| Compound | Space group | System | Method | Remark | Result | experimental value |
|---|---|---|---|---|---|---|
| Sc5Se4S | R-3m | (01-18) surface | r²SCAN | - | E$_{vac}$ − E$_{F}$ 3.07 eV | - |
| Hf$_{2}$VFeAl$_{2}$ | Amm2 | - | r²SCAN | - | absorption length at 30.4 nm (TDDFT) 11.9 nm; absorption length at 58.4 nm (TDDFT) 29.0 nm; TDDFT reflectance at 30.4 nm 1.04 %; TDDFT reflectance at 58.4 nm 6.6 % | - |
| MgZnTeS | P3m1 | (11$\bar{2}$0) face | r²SCAN | - | surface energy γ 0.38 J/m² | - |
| Rb$_{2}$TeS$_{4}$ | C2/m | - | HSE06 | - | calculated energy band gap 2.40 eV | - |
| Sc$_{2}$SbTe | R$\bar{3}$m | - | r²SCAN | - | total magnetic moment per atom 0.00 Bohr magnetons per atom | - |
| La$_{2}$NiSi | Pmc2$_{1}$ | - | r²SCAN+rVV10 | - | mean atomic volume 23.8 Å³/atom | - |
| Cu$_{2}$MgSnTe$_{4}$ | I$\bar{4}$2m | - | r²SCAN+rVV10 with independent particles and HSE06's gap | - | spread in the absorption edge across light polarizations 0.01 eV; independent-particle electronic dielectric constant 10.29; maximum theoretical power conversion efficiency (PCE) of a solar absorber layer 500 nm thick 29.5 %; linear absorption coefficient at a wavelength of 589 nm 25.10 per μm | - |
| Sc$_{2}$Ge$_{3}$ | Immm | - | r²SCAN | - | bulk modulus B$_{0}$ 88 GPa | - |
| Ti3AsN | Cmcm | - | r²SCAN | - | mean atomic volume 13.2 Å³/atom | - |
| HoTiTaO$_{6}$ | P2$_{1}$/c | - | r²SCANh | - | mean atomic volume 11.6 Å³/atom | - |
| MgAl$_{7}$ | Fm$\bar{3}$m | - | LDA | - | formation energy 0.01 eV/atom | - |
| CaTm$_{2}$Te$_{4}$ | P2/m | - | HSE06 | 4f levels left out | calculated smallest direct gap 1.28 eV | - |
| YThN$_{2}$ | P4/mmm | - | Eliashberg theory (on r²SCAN's linear response, with PBEsol's spin-orbit correction) | - | γ (r2SCAN, with SOC correction if any) 3.31 mJ/(mol K²); superconducting transition temperature from anisotropic Eliashberg theory in r2SCAN, including any correction for spin-orbit coupling 0.3 K; electron-phonon coupling strength 0.363; r2SCAN superconducting transition temperature from isotropic Eliashberg theory including any spin-orbit correction 0.2 K; r2SCAN London penetration depth λ$_{L}$ in the clean limit, including any SOC correction 42 nm; intrinsic coherence length ξ$_{0}$ (r²SCAN, SOC-corrected where applicable) 3525 nm | - |
| W$_{3}$P | I$\bar{4}$2m | - | PBEsol | - | mean atomic volume 14.4 Å³/atom | - |
| LiUO3 | R3c | - | r²SCAN+U | - | total magnetic moment per atom 0.00 Bohr magnetons per atom | - |
| CaAgVO$_{4}$ | Pnma | - | r²SCAN+U | - | calculated energy band gap 2.51 eV | - |
| Ca$_{3}$In$_{2}$Ge$_{3}$O$_{12}$ | Ia$\bar{3}$d | - | r²SCANh | without LO-TO splitting | highest Γ-point phonon frequency 826 cm⁻¹ | - |
| Ga2MoO6 | P42/mnm | - | strained cells' levels (r²SCAN, without spin-orbit coupling) | - | electron deformation potential 2.8 eV | - |
| C38-type manganese aluminum germanide | - | - | a learned potential, at 300 K with vibrations, on a structure that the potential relaxed and DFT didn't | - | finite-temperature volume V at 300 K (MLIP, vibrations included) 15.05 Å³/atom | volume 15.15 Å³/atom (diffraction) |
| Dy$_{2}$Fe$_{14}$Al$_{3}$ | R$\bar{3}$m | (01$\bar{1}$5) face | r²SCAN | - | surface energy γ 1.99 J/m² | - |
| CsBeCl$_{3}$ | R3m | - | r²SCAN+rVV10 | - | theoretical density 2.92 g cm⁻³; decomposition energy ΔE$_{d}$ (compound minus competing phases) 40 meV atom⁻¹; cohesion energy 3.71 eV/atom | - |
| ScCuIn | P6$_{3}$/mmc | - | r²SCAN | - | theoretical density 6.61 g cm⁻³; decomposition energy ΔE$_{d}$ (compound minus competing phases) 46 meV atom⁻¹; electronic DOS g(E$_{F}$) 0.64 per eV per atom | - |
| TiWTc | Cmcm | (001) surface | r²SCAN | - | surface energy γ 3.08 J/m² | - |
| cubic potassium chlorate(VII) | - | - | r²SCAN | - | theoretical density 2.22 g cm⁻³; decomposition energy ΔE$_{d}$ (compound minus competing phases) 104 meV atom⁻¹; cohesion energy 2.88 eV/atom | density 2.177 g/cm³ (cubic, 613 K, X-ray density, X-ray powder diffraction) |
| Bi$_{2}$AlSe$_{4}$Br | C2/m | - | r²SCAN+rVV10 | - | total magnetic moment per atom 0.00 Bohr magnetons per atom | - |
| Ca$_{2}$V$_{2}$O$_{7}$ (calcium pyrovanadate) | P$\bar{1}$ | - | HSE06 | - | formation energy -2.86 eV/atom | formation enthalpy -3083 kJ/mol, or -2.905 eV/atom (298 K, Kubaschewski's thermochemical tables) |
| TiNbC$_{2}$ | R$\bar{3}$m | - | anisotropic Eliashberg theory in r²SCAN | - | superconducting transition temperature from anisotropic Eliashberg theory in r2SCAN, including any correction for spin-orbit coupling 5.4 K | - |
| NaSi$_{3}$BO$_{8}$ | P$\bar{1}$ | - | r²SCAN | - | mean atomic volume 11.3 Å³/atom | volume 11.30 Å³/atom (diffraction) |
| tetragonal Mn2B | I4/mcm | (112) surface | r²SCAN | - | E$_{vac}$ − E$_{F}$ 4.04 eV | - |
| Sr$_{2}$Al$_{6}$O$_{11}$ | Pnnm | - | PBE0 | without LO-TO splitting | highest Γ-point phonon frequency 968 cm⁻¹ | - |
| double perovskite Sr$_{2}$MgOsO$_{6}$ | - | - | r²SCAN, from the optical spectrum | - | Drude plasma frequency 1.93 eV | - |
| Bi$_{5}$Cu$_{4}$S$_{10}$ | C2/m | - | PBEsol | - | theoretical density 6.73 g cm⁻³; decomposition energy ΔE$_{d}$ (compound minus competing phases) 6 meV atom⁻¹; electronic DOS g(E$_{F}$) 0.36 per eV per atom | density 6.39 g/cm³ (single crystal, X-ray density, X-ray diffraction) |